Simulation summary

rock-salt TaC [Fm$\bar{3}$m, #225] | DFT (r2SCAN) | density of states within about 0.4 eV of the Fermi energy 0.302 states/eV per atom | Drude plasma energy ħω_p averaged over directions 8.433 eV | orientation-averaged ρλ product 7.005 10⁻¹⁶ Ω m² [expt.: plasma energy 7.9 eV (fit to optical phase data)]
ordered ScSe$_{0.75}$S$_{0.25}$ [Pm$\bar{3}$m, #221] | DFT (PBEsol) | density of states within about 0.4 eV of the Fermi energy 0.554 states/eV per atom | highest Γ-point phonon frequency of the simulation cell 266.6 cm⁻¹ | enthalpy of mixing ΔH$_{mix}$ from the Fm$\bar{3}$m end members ScS and ScSe 20.67 meV/atom
Fe [Fm$\bar{3}$m, #225] | AM05 (remark: doubtful) | density of states within about 0.4 eV of the Fermi energy 1.607 states/eV per atom
L12 Pt$_3$Zn [Pm$\bar{3}$m, #221] | DFT (PBEsol) | density of states within about 0.4 eV of the Fermi energy 0.762 states/eV per atom | Voigt–Reuss–Hill shear modulus 84.76 GPa | VRH-averaged elastic modulus E 228.2 GPa | elastic stiffness coefficient c$_{11}$ 319.9 GPa | elastic stiffness coefficient c$_{12}$ 211.3 GPa | elastic stiffness coefficient c$_{44}$ 114.2 GPa
Na [P63/mmc] | PBE+D4 | density of states within about 0.4 eV of the Fermi energy 0.466 states/eV per atom
Ca3Tl2Cd [P-3m1] | optB88-vdW | density of states within about 0.4 eV of the Fermi energy 0.555 states/eV per atom | Voigt–Reuss–Hill shear modulus 18.82 GPa | VRH-averaged elastic modulus E 47.52 GPa | highest Γ-point phonon frequency of the simulation cell 157.4 cm⁻¹ | enthalpy of mixing ΔH$_{mix}$ from the Pm$\bar{3}$m end members CaTl and CaCd -5.345 meV/atom | ν (Hill average) 0.263
La$_3$Zn$_2$Ag [P$\bar{3}$m1, #164] | DFT (PBEsol) | density of states within about 0.4 eV of the Fermi energy 1.001 states/eV per atom | enthalpy of mixing ΔH$_{mix}$ from the Pm$\bar{3}$m end members LaZn and LaAg 10.61 meV/atom
NbVIr$_6$ [Fm$\bar{3}$m, #225] | DFT (r2SCAN) | density of states within about 0.4 eV of the Fermi energy 0.490 states/eV per atom
Ga$_4$P$_3$N [P$\bar{4}$3m, #215] | DFT (PBEsol) (remark: doubtful) | density of states within about 0.4 eV of the Fermi energy 0.043 states/eV per atom
bcc W | DFT (PBE) | density of states within about 0.4 eV of the Fermi energy 0.460 states/eV per atom
Al3In [Pm-3m] | DFT (r2SCAN) | density of states within about 0.4 eV of the Fermi energy 0.420 states/eV per atom